Simulation summary

PET-OMat-S (machine-learned potential) run on HfW5Ga2 (No. 115) finished: atomic volume = 16.3 Å3/atom
DFT-r2SCAN run on VPd2 (No. 63) finished: atomic volume = 14.3 Å3/atom [measured: VPd2 (Immm): volume = 14.18 Å³/atom (diffraction)]
DFT-PBEsol run on MgZnGe (F-43m) (remark: doubtful: two programs disagree under PBEsol) finished: electrical resistivity at 300 K = 17.5 uOhm cm
DFT (LDA) run on TaNi3 (Fmmm) finished: density of states within about 0.4 eV of the Fermi energy = 0.417 states/eV per atom
DFT-r2SCAN run on MgCd2HgTe4 (P3m1) finished: calculated min. direct gap = 0.761 eV
DFT-PBEsol run on Rb2Li2CaZnSe4 (No. 21), +3.38% shear strain between [010] and [001] finished: ε(0) = 10.9
HSEsol run on SrLuCo4Ge4 (No. 65) finished: calculated VBM–CBM gap = 0.00 eV
N12 run on AuBiS2 (R-3m), +0.75% biaxial strain in the (0001) plane finished: energy relative to the unstrained structure = 0.311 meV per atom, average in-plane stress (σxx + σyy)/2 (tensile > 0) = 0.371 GPa
DFT-PBEsol run on HfNi2Si2 (No. 139), +2% uniaxial strain along [001], other dimensions held finished: density of states within about 0.2 eV of the Fermi energy = 0.572 states/eV per atom, direction-averaged Drude plasma frequency = 5.251 eV, Drude plasma frequency for light polarized in the basal plane = 4.542 eV, c-axis Drude plasma frequency = 6.439 eV, direction-averaged ρλ = 9.833 10⁻¹⁶ Ω m², basal-plane resistivity scaling figure of merit (ρ0λ) = 12.04 10⁻¹⁶ Ω m²
DFT-HSE06 run on NaGaAs (No. 12), at 1.5 GPa finished: atomic volume = 22.5 Å3/atom
PBE0 run on BaCu2GeSe4 (No. 23), -0.75% biaxial strain in the (001) plane finished: energy relative to the unstrained structure = 0.604 meV per atom, average in-plane stress (σxx + σyy)/2 (tensile > 0) = -0.493 GPa
DFT-HSE06 run on Y2BiO2 (No. 139), +1.5% uniaxial strain along [100] (remark: without LO-TO splitting) finished: highest Γ-point phonon frequency = 537 cm^-1
N12 run on GeSeTe (C2/m) (remark: doubtful: it includes the strain energy of another functional's geometry) finished: formation energy per atom = -0.06 eV per atom
DFT (LDA) run on Mg4Mn4SnSi2Ge (No. 107) (remark: doubtful: it includes the strain energy of another functional's geometry) finished: excess enthalpy over a mechanical mixture of I4mm Mg4Mn4Si3Ge and I4mm Mg4Mn4Sn3Ge = 65.19 meV per atom
DFT-PBEsol run on Nb3W2Mo (Amm2) finished: electrical resistivity at 300 K = 5.0 uOhm cm
mBJ run on SiGe (R-3m), +1% biaxial strain in the (11-20) plane finished: calculated min. direct gap = 1.218 eV
mBEEF run on Ba2SrLu4O9 (No. 146) finished: hole eff. mass (directional harmonic avg.) = 1.175 m_e, excess enthalpy over a mechanical mixture of R3 Ba3Lu4O9 and R3 Sr3Lu4O9 = -9.960 meV per atom
HSEsol run on PdCd (No. 221) finished: density of states within about 0.2 eV of the Fermi energy = 0.336 states/eV per atom
DFT-PBEsol run on wurtzite GaP finished: softest optical mode frequency at q = 0 (negative if unstable) = 73.33 cm^-1
DFT (LDA) run on PbZn3Se3Te (No. 160) (remark: without LO-TO splitting) finished: highest Γ-point phonon frequency = 229 cm^-1
PBEsol0+SOC run on LiCa2AgCl6 (No. 146) finished: calculated VBM–CBM gap = 5.85 eV
DFT-r2SCAN run on SrCaMgGa (No. 216) finished: density of states within about 0.2 eV of the Fermi energy = 0.519 states/eV per atom, mean Fermi velocity ⟨vF⟩ = 6.029 10⁵ m/s, direction-averaged Drude plasma frequency = 4.409 eV, direction-averaged ρλ = 16.37 10⁻¹⁶ Ω m²
DFT-PBEsol run on AgTaO3 (No. 12), +1.6% biaxial strain in the (010) plane finished: energy relative to the unstrained structure = 3.949 meV per atom, average in-plane stress (σxx + σyy)/2 (tensile > 0) = 2.720 GPa
EV93 run on MgAl2Se4 (P-42m) finished: ε∞ (isotropic average) = 5.045, orientationally averaged refractive index in the long-wavelength limit = 2.246, refractive index difference ne − no = -0.087